{"formula": "MoVS2Se2", "sg": "P3m1", "xc": "LDA", "mean density of states in a window of roughly ±0.4 eV centred on E_F [states/eV per atom]": 0.409, "spin polarization near the Fermi level [%]": -3.45, "maximum spin magnetic moment on a single atom [μ_B]": 0.202}
{"formula": "monoclinic NbWSn2S8", "sg": "Cm", "xc": "PBE+D3(BJ)", "average layer-to-layer distance [angstrom]": 5.751}
{"formula": "hexagonal Ti2OS2 (11-20)", "sg": "P-6m2", "case": "5.0 Å slab", "xc": "SevenNet-l3i5 (machine-learned potential)", "surface energy γ [J m⁻²]": 1.0}
{"formula": "tetragonal ordered Zr0.5Ti0.5O2", "sg": "I-4m2", "xc": "PBE", "V/N [Å^3/atom]": 13}
{"formula": "trigonal MoTaS3Se", "sg": "P3m1", "xc": "LDA", "remark": "doubtful", "mean density of states in a window of roughly ±0.4 eV centred on E_F [states/eV per atom]": 0.354}
{"formula": "Cu3Au-type MnNi3 (111)", "case": "4.1 Å slab", "xc": "RPBE", "remark": "doubtful: it includes the strain energy of another functional's geometry", "surface energy γ [J m⁻²]": 1.7}
{"formula": "tetragonal AuCuFe2Bi2 (001)", "sg": "P-4m2", "case": "22.7 Å slab", "xc": "PBE", "mean density of states in a window of roughly ±0.2 eV centred on E_F [states/eV per atom]": 0.972, "spin polarization near the Fermi level [%]": -52.41, "maximum spin magnetic moment on a single atom [μ_B]": 2.679}
{"formula": "Janus SnSSe", "sg": "P3m1", "xc": "HSE06@PBE", "theoretical largest E_g near the Fermi energy [eV]": 1.499, "theoretical E_LUMO − E_HOMO [eV]": 1.499, "observed": "SnSSe (alloy, P-3m1): band gap = 1.59 eV (nanostructure, diffuse reflectance)"}
{"formula": "MoSnSi", "sg": "P3212", "case": "(0001) surface, 9.3 Å film", "xc": "vdW-DF-cx", "remark": "doubtful: it includes the strain energy of another functional's geometry", "surface energy γ [J m⁻²]": 1.6}
{"formula": "α-tin monoxide", "sg": "P4/nmm", "case": "2D slab, thickness of 4 layers", "xc": "rev-vdW-DF2", "E_vac − E_VBM [eV]": 4.4, "observed": "SnO (P4/nmm): ionisation energy = 4.65 eV (film, p-type, measured in air, photoelectron spectroscopy in air)"}
{"formula": "orthorhombic Mo2Si3C5", "sg": "Imm2", "xc": "r²SCAN", "theoretical band gap [eV]": 0.0}
{"formula": "beta-zirconium nitride chloride", "xc": "LDA", "theoretical band gap [eV]": 1.7, "observed": "band gap = 3.0 eV"}